DFT results

| Crystal | Symmetry | Case | Method | Remark | Result | observed |
|---|---|---|---|---|---|---|
| TlICl₆ | R3̄m, #166 | - | DFT (r2SCAN) | without LO-TO splitting | top zone-centre optical mode 299 cm-1 | - |
| HfSi₅C₃Ge₃ | P3m1, #156 | - | DFT (r2SCAN) | - | calculated energy band gap 0.00 eV | - |
| Mg2In2Se3Te2 | P-3m1 | - | SOGGA11-X | - | calculated energy band gap 3.60 eV | - |
| BYNO | Fm3̄m, #225 | +2.4% biaxial strain in (001), no Poisson relaxation | HSE06@PBE | - | calculated energy band gap 4.72 eV | unstrained Ba2YNbO6 (Fm-3m): band gap = 3.8 eV (powder, diffuse reflectance) |
| stannite Cu2CdSiTe4 | I-42m | -4.5% biaxial strain in the (100) plane, other dimensions held | DFT (r2SCAN) | - | calculated energy band gap 0.82 eV | - |
| SrPbHf2O6 | P4/mmm | - | MS2 | - | me* 0.79 m₀ | - |
| Bi4As2S3 | P-3m1 | - | r²SCAN+D3(BJ) | - | mean atomic volume 26.3 Å^3/atom | - |
| CsCl-type CsBr | Pm-3m | - | hybrid DFT (HSE06) | doubtful | direction-averaged hole mass mh (harmonic mean) 1.331 m₀ | - |
| C4H3N3 | Pc | +3% uniaxial strain along [001] | rVV10 | doubtful | me* 3.08 m₀ | - |
| ruthenium tetroxide | C2/c, #15 | - | HSE06+D3 | - | mean atomic volume 16.4 Å^3/atom | - |
| Sc5Pb4 | C2/m | - | DFT (r2SCAN) | - | ΔHf -0.49 eV per atom | - |
| NbAg2 | Immm | on the lattice of NbPt2 | DFT (r2SCAN) | - | incompressibility 216 GPa | - |